At the HSEsol level, rhombohedral TaMoCo₃Cu (R3m, No. 160) shows a net moment of 1.30 μB/atom. According to DD-RSH-CAM, Rb3MnO4 (I-42m) (on the lattice of K3MnO4) has a net moment of 0.25 μB/atom. At the PBEsol+SOC level, MnZn4Cd2 (I4/mmm) (remark: not the ground state) shows a net moment of 0.31 μB/atom. According to r2SCAN, Pt3Co2 (Cmmm) has a net moment of 1.06 μB/atom. At the PBEsol+U level, Cu2MnSiSSe3 (Cm) shows a net moment of 0.62 μB/atom. At the r2SCAN-L level, rhombohedral Zr₂VAl₃ (R3̄m, No. 166) (spins alternating (0001) planes) shows a net moment of 0.00 μB/atom. At the r2SCAN level, Fe7Pt2Co5 (P4/mmm) (at 6 GPa) shows a net moment of 2.14 μB/atom. According to WC, trigonal CaScMn₂Ge₂ (P3̄m1, No. 164) (spins parallel) has a net moment of 1.02 μB/atom. At the PBEsol level, tetragonal FeRhCu (P4/nmm, No. 129) (on the lattice of FeRhPd) shows a net moment of 0.93 μB/atom. At the r2SCAN level, cubic Pt₇Ni (Fm3̄m, No. 225) (-3% uniaxial strain along [111]) shows a net moment of 0.36 μB/atom. According to r2SCAN, Na2Co2TeO6 (C2/m) has a net moment of 0.55 μB/atom. According to HSE06, tetragonal HfFe₄Al₈ (I4/mmm, No. 139) (at 7.5 GPa) has a net moment of 0.57 μB/atom. According to PBEsol, tetragonal Ta₄Fe₅Ge (P4/mmm, No. 123) (on the lattice of V4Fe5Ge) has a net moment of 0.31 μB/atom. At the PBEsol level, Fe2Li6CuAg (Cm) (on the lattice of Fe2Pd6CuAg) shows a net moment of 0.45 μB/atom. According to HSE06, FeCo2Rh (I-4m2) (on the lattice of FeIr2Rh) has a net moment of 2.05 μB/atom. At the r2SCAN+D3(BJ) level, monoclinic VPtSe₃Te (Cm, No. 8) (+3% biaxial strain in the (100) plane, other dimensions held) shows a net moment of 0.17 μB/atom. At the r2SCAN+D3(BJ)-ATM level, triclinic C₁₀H₁₂Br₂CuN₄O₂ (P1̄, No. 2) shows a net moment of 0.03 μB/atom. According to LDA, rhombohedral Fe₂AsI (R3m, No. 160) (at 1.5 GPa) has a net moment of 0.48 μB/atom. At the r2SCAN+SOC level, FeCo2Zn (Fm-3m) shows a net moment of 1.38 μB/atom. According to PBEsol, tetragonal Mn₃Ir₄ (I4/mmm, No. 139) (remark: doubtful) has a net moment of 0.10 μB/atom. At the LMBJ level, La2CoPtO6 (P21/c) (spins ferromagnetic) shows a net moment of 0.30 μB/atom. At the HSE06 level, tetragonal VGeO₄ (I4₁md, No. 109) shows a net moment of 0.17 μB/atom. At the HSE06 level, cubic Laves phase PuPt₂ shows a net moment of 1.73 μB/atom. According to HSE06, PtNi7 (P-6m2) (+1.5% uniaxial strain along [11-20]) (remark: doubtful: the cell isn't fully relaxed) has a net moment of 0.85 μB/atom. According to HSE06, hexagonal MnSe (P6₃/mmc, No. 194) (remark: not the ground state; doubtful: it relaxed to a cell whose proportions differ from the given one's by over 8%) has a net moment of 2.50 μB/atom. At the PBEsol+SOC level, CeRu2As2 (I4/mmm) (+2% biaxial strain in the (001) plane) shows a net moment of 0.10 μB/atom. When unstrained CeRu2As2 (I4/mmm) is measured, the saturation moment per atom is 0.234 μB (powder, in a saturating field, along c, 2 K, high-field magnetisation along the easy axis). At the PBEsol+SOC level, hexagonal Hf₂FeN (P6₃/mmc, No. 194) shows a net moment of 0.17 μB/atom. According to r2SCAN, cubic Mn3Ga (Fm-3m) (+2% biaxial strain in the (111) plane) has a net moment of 0.95 μB/atom. In experiments on Mn3Ga (cubic D0_3, Fm-3m), the saturation moment per atom is 0.133 μB (film, 300 K, on V-buffered MgO, possible atomic disorder). At the BLYP+U level, orthorhombic EuCa₂Sn₄ (Immm, No. 71) shows a net moment of 1.01 μB/atom. According to PBEsol+SOC, hexagonal NpAlGa (P6/mmm, No. 191) (+3.6% biaxial strain in the (0001) plane) has a net moment of 1.08 μB/atom. At the PBEsol level, magnetite (Fe3O4) (Fd-3m) (+2% uniaxial strain along [110]) shows a net moment of 0.57 μB/atom. In experiments on unstrained Fe3O4 (magnetite, Fd-3m), the saturation moment per atom is 0.586 μB (0 K). According to SOGGA11, rhombohedral Mn₂NiMoO₆ (R3, No. 146) has a net moment of 0.79 μB/atom.